DFT results

C8H18N2O4 (space group C2/m), at 2 GPa by HSE06+D3(BJ) (remark: without LO-TO splitting) => highest optical phonon frequency at Γ 3190 cm⁻¹
ScAl4B3N8 (space group P3m1) by vdW-DF2 => DOS near EF (about ±0.4 eV) 0.261 states/eV per atom
BaIr2Ga5 (space group Immm) by r2SCAN+D3(BJ) => ΔHf -0.55 eV/atom
Ca8Ir (space group Fm-3m) by SG4 (remark: doubtful) => DOS near EF (about ±0.2 eV) 0.714 states/eV per atom
Y8ON (space group C2), +1.5% biaxial strain in the (010) plane by DFT-PBEsol => V/N 28.0 Å³/atom
C10H8Br2F2N2Pt (space group P-1), at 0.5 GPa by r2SCAN+D3(BJ) => me* 1.75 mₑ
ordered In0.75Ga0.25P (space group Amm2) by DFT-r2SCAN => lattice parameter a 4.094 Å, b lattice parameter 8.193 Å, lattice parameter c 11.60 Å, crystal density 4.594 g/cm^3, ⟨dNN⟩ 2.461 Å, d_min(P–first shell) 2.397 Å
palladium silicide (space group P6_3/mmc), at 20 GPa by DFT-r2SCAN => V/N 13.0 Å³/atom [lab value: Pd2Si (P-62m) at ambient pressure: volume 13.94 Å³/atom (diffraction)]
ordered Sr3Al0.5In0.5O (space group Fm-3m), +0.75% biaxial strain in the (001) plane by PET-MAD-S 1.6 (machine-learned potential) => V/N 28.4 Å³/atom
Mg3Cu4In (space group I4/mmm) by r2SCAN+SOC => ΔHf -0.08 eV/atom
Cr3Sn (space group Pm-3n), on the lattice of Cr3Al by DFT-r2SCAN => highest spin moment of any atom 0.000 Bohr magnetons, ν_VRH 0.328, aggregate compressional wave velocity VP 7.658 km/s, isotropic aggregate VS 3.873 km/s, θD^el 568.0 K
CsScMnI6 (space group P312), +3% biaxial strain in the (0001) plane, other dimensions held by MGGAC => highest spin moment of any atom 4.542 Bohr magnetons
Mg2Zn6SeSTe6 (space group Cm) by DFT-PBEsol => ΔHf -0.61 eV/atom
Li2BaNb2O7 (space group I4/mmm) by DFT (LDA) => ΔHf -3.11 eV/atom
Pb6SnSSe6 (space group R3m) by DFT-r2SCAN (remark: doubtful) => me* 0.15 mₑ
CaCdCu4O6 (space group Pmm2) by SevenNet-0 (machine-learned potential) => ΔHf -1.05 eV/atom
Nb2MnIn (space group P4/mmm) by DFT-r2SCAN => lattice parameter a 2.955 Å, lattice parameter c 7.784 Å, crystal density 8.687 g/cm^3, ⟨dNN⟩ 2.696 Å, d_min(In–first shell) 2.955 Å, distance from indium to the furthest atom in its first coordination sphere 3.128 Å
VSb3Se8 (space group R-3m) by r2SCAN+D3(BJ) => calculated Eg 0.00 eV
fluorite-type AuIn2, +1.8% shear strain between [001] and [110] by DFT-PBEsol (remark: doubtful: the k-mesh, or the interpolation on it, may be too coarse) => DOS near EF (about ±0.2 eV) 0.345 states/eV per atom, mean Fermi speed 11.45 10⁵ m/s
TiSi (space group P4/mmm) by DFT-PBEsol => V/N 14.1 Å³/atom
Cs2InF5 (space group P4/mmm), -1.5% biaxial strain in the (001) plane by RS-DDH => calculated direct band gap 9.794 eV
PtV2Ge4 (space group R-3m), on the lattice of PtNi2Ge4 by DFT-r2SCAN => total magnetic moment per atom 0.62 μB/atom
YIn2AlSb4 (space group I4/mmm) by PET-MAD-S 1.6 (machine-learned potential) => V/N 27.9 Å³/atom
CaPdO3 (space group P6_3mc) by DFT-HSE06 => calculated direct band gap 3.628 eV, directionally averaged hole effective mass (harmonic mean) 1.995 mₑ